Simulation summary

We ran HSE06 on NaCuO2 (Fd-3m, no. 227) and found that its magnetic moment per atom is 0.50 Bohr magnetons per atom.

In experiments on Fe2TiGa (Fm-3m), the volume is 12.54 Å³/atom (diffraction). When L21 Fe2TiGa is calculated with r2SCAN, the volume is 12.1 Å3/atom.

We ran r2SCAN on ScRhB (P2/m, no. 10) and found that its B0 is 182 GPa.

We ran r2SCAN on BaSrY2S5 (Cmcm, no. 63) and found that its volume is 26.6 Å3/atom.

In the lab, Y2MoO6 (C2/c) shows a volume of 12.70 Å³/atom (diffraction). We ran r2SCAN on Y2MoO6 (C2/c) (no spin) and found that its volume is 12.8 Å3/atom.

We ran r²SCAN+rVV10 on Fe2PdS4 (R-3m, no. 166) (remark: the magnetic order is undecided) and found that its magnetic moment per atom is 0.55 Bohr magnetons per atom.

We ran r2SCAN on ordered AlAs0.5P0.5 (I-42d, no. 122) and found that its B0 is 83 GPa.

When MgMn3GeSe2 (P4/nmm, no. 129) is calculated with r2SCAN, the maximum magnetic moment on an individual atom is 4.08 μB, the saturation magnetization is 0.00 T and the min(E_non-FM) − EFM is -311 meV per magnetic atom.